Within MACE-MPA-0+D3(BJ) (machine-learned potential), zirconium diselenide (ZrSe2) (P-3m1) (+2% [1-100] uniaxial strain) is found to have an average volume per atom of 25.0 A^3/atom.
Within PET-MAD-S 1.6 (machine-learned potential), Pb2ZrTiO6 (I4mm) (-1.6% biaxial strain in the (001) plane) is found to have an average volume per atom of 13.6 A^3/atom.
Within PBE+D3(BJ), ordered Mg0.5Zn0.5O (P3m1) is found to have an average volume per atom of 12.0 A^3/atom.
Within PBE, GaCoSm3S7 (P6_3) is found to have an average volume per atom of 21.1 A^3/atom.
Within PBE+D3(BJ), Bi6TeSe5 (P3m1) is found to have an average volume per atom of 29.8 A^3/atom.
ordered Mg0.5Cd0.5SnO3 (R3) (+1% biaxial strain parallel to (0001)) was studied in PBE, where its average volume per atom equals 12.7 A^3/atom.
AlIn6Sb7 (I-4m2) was studied in LDA, where its average volume per atom equals 33.0 A^3/atom.
Within PET-OMAD-S (machine-learned potential), Mo2Hf4BN (P-3m1) (at 16 GPa) is found to have an average volume per atom of 14.4 A^3/atom.
PdCo3Si4 (R3) (at 4 GPa) was studied in GFN1-xTB (tight binding), where its average volume per atom equals 12.0 A^3/atom.
ReMo2WS8 (P-6m2) was studied in GFN1-xTB (tight binding) (remark: doubtful: it relaxed to a cell whose proportions differ from the given one's by over 8%), where its average volume per atom equals 17.5 A^3/atom.
In experiments on Ru2P (Pnma), the volume is 13.09 Å³/atom (diffraction). Ru2P (Fm-3m) was studied in PET-OMat-S (machine-learned potential), where its average volume per atom equals 14.2 A^3/atom.
double perovskite ReCoBa2O6 was studied in SevenNet-0 (machine-learned potential), where its average volume per atom equals 13.8 A^3/atom.
Within r²SCAN, Sn5HfN8 (I-4) is found to have an average volume per atom of 15.1 A^3/atom.
Within rev-vdW-DF2, Ge2SbInTe5 (P3m1) is found to have an average volume per atom of 29.6 A^3/atom.
In experiments on ZrBa2O4 (I4/mmm), the volume is 17.16 Å³/atom (diffraction). Within SCAN, Ruddlesden-Popper ZrBa2O4 (I4/mmm) is found to have an average volume per atom of 17.0 A^3/atom.
Within SevenNet-l3i5 (machine-learned potential), Na4H3F (P4/mmm) is found to have an average volume per atom of 13.9 A^3/atom.
Tl3SbS3 (R3m) was studied in MACE-MPA-0 (machine-learned potential), where its average volume per atom equals 30.3 A^3/atom.
Within PBE, Ti2CoNiGe2 (Pmn21) (+2.4% biaxial strain in the (001) plane) is found to have an average volume per atom of 14.3 A^3/atom.
Measurements on unstrained Cs2HgCl4 (Pnma) find a volume of 35.38 Å³/atom (diffraction). Within PBEsol+D3(BJ), cesium tetrachloromercurate (Cs2HgCl4) (P2_1) (-0.8% biaxial strain parallel to (010)) (remark: doubtful: it relaxed to a cell whose proportions differ from the given one's by over 8%) is found to have an average volume per atom of 31.0 A^3/atom.
Within MACE-MPA-0 (machine-learned potential), CaMgTi2O6 (I-42m) is found to have an average volume per atom of 11.0 A^3/atom.
AlYN2 (R-3m) (at 12 GPa) was studied in PET-OMAD-S (machine-learned potential), where its average volume per atom equals 10.6 A^3/atom.
GeCr2SiTe6 (R3) was studied in rVV10, where its average volume per atom equals 28.7 A^3/atom.
Measurements on HgLu (Pm-3m) find a volume of 23.46 Å³/atom (diffraction). Within PBEsol, B2 HgLu is found to have an average volume per atom of 23.2 A^3/atom.
In experiments on InN (P63mc), the volume is 15.39 Å³/atom (diffraction). wurtzite indium nitride (P6_3mc) was studied in rSCAN, where its average volume per atom equals 15.6 A^3/atom.
ordered GaTe0.5Se0.5 (Pbcm) was studied in PBE, where its average volume per atom equals 26.4 A^3/atom.
Within MACE-MPA-0 (machine-learned potential), SnInAuPd3 (P3m1) is found to have an average volume per atom of 17.7 A^3/atom.
Ni2W2CS (Pmn2_1) was studied in PBE, where its average volume per atom equals 12.1 A^3/atom.
BiSb3Se3Te3 (R3m) (-1.6% [100] uniaxial strain) was studied in PBE+D3, where its average volume per atom equals 30.6 A^3/atom.
Within PBEsol, Ti3NbSi2Ge2 (Pmm2) is found to have an average volume per atom of 15.4 A^3/atom.
Experimentally, InAuEu (Pnma) has a volume of 25.03 Å³/atom (diffraction). InAuEu (Pnma) was studied in PBE+U, where its average volume per atom equals 26.5 A^3/atom.
SrCaZrTiO6 (P-42c) (+2% uniaxial strain along [001]) was studied in rigid-ion Morse (force field), where its average volume per atom equals 12.8 A^3/atom.
Within PBE+D3(BJ), PtSnS4 (P2/m) (at 2 GPa) is found to have an average volume per atom of 19.0 A^3/atom.